Calculated properties

wurtzite CdTe; B3PW91; theoretical energy gap 1.83 eV [experiment: CdTe (P63mc): band gap 1.47 eV (film, UV-Vis absorption)]
C2N2Te3 (Pnma); DFT-PBEsol; theoretical energy gap 1.38 eV
AuInSn (P4mm), under an applied pressure of 4 GPa; DFT (LDA); theoretical energy gap 0.00 eV
Sr2BaBN3 (P4/mmm); hybrid DFT (HSE06); theoretical energy gap 0.87 eV
Ta2Nb4As3P3 (Cm); hybrid DFT (HSE06); theoretical energy gap 0.00 eV
Pd2PtCu5 (Cmmm); DFT (r2SCAN); theoretical energy gap 0.00 eV
In3Ga3P2As4 (P3m1), +2.4% biaxial strain in the (11-20) plane; PBEsol+D3(BJ); theoretical energy gap 0.00 eV
CrAsSe (Pca21), +−+− spin arrangement; hybrid DFT (HSE06); theoretical energy gap 1.79 eV
Au2InSn (R3m); DFT (LDA); theoretical energy gap 0.00 eV
Y4PdPtN4 (Cmmm), with the lattice vectors of La4PdPtN4; DFT-PBEsol; theoretical energy gap 0.00 eV
NbSn4 (I-42m); DFT (r2SCAN); theoretical energy gap 0.00 eV
ZrTiIr4Cu2 (P4/mmm), under an applied pressure of 2 GPa; vdW-DF2; theoretical energy gap 0.00 eV
CS2 (Pnma); HSE06+D3; theoretical energy gap 4.17 eV
Sr2RuCuZn6 (C2/m), +3% biaxial strain in the (001) plane; DFT (r2SCAN); theoretical energy gap 0.00 eV
TaCu (Pm-3m); hybrid DFT (HSE06); theoretical energy gap 0.00 eV
Pt4Zn3Al (I4/mmm); HSEsol; theoretical energy gap 0.00 eV
Sn2Hg2SeTe3 (R-3m); BEEF-vdW; theoretical energy gap 0.00 eV
PtNiAl2 (Fm-3m); DFT (LDA); theoretical energy gap 0.00 eV
FeCo3Pd (P1), P1 order; HSE12; theoretical energy gap 0.00 eV
LiGeBiSe3 (P3m1), P3m1 chemical order, 50% hetero-pairs; r2SCANh; theoretical energy gap 1.73 eV
Cs2Cu2Cd2Se3S (Cm), under uniaxial strain of +2.25% in the [100] direction, other dimensions fixed; M06-SX; theoretical energy gap 3.01 eV
Pb2FeNbO6 (Fm-3m), under uniaxial strain of +2.4% in the [110] direction, other dimensions fixed; PBEsol+DMFT (remark: not the ground state); theoretical energy gap 2.71 eV [experiment: unstrained PbFe0.5Nb0.5O3 (perovskite, Cm): band gap 2.67 eV (ceramic)]
Ti4CoAl3 (Cm); HISS; theoretical energy gap 0.00 eV
NiCu7 (I4/mmm); DFT (r2SCAN); theoretical energy gap 0.00 eV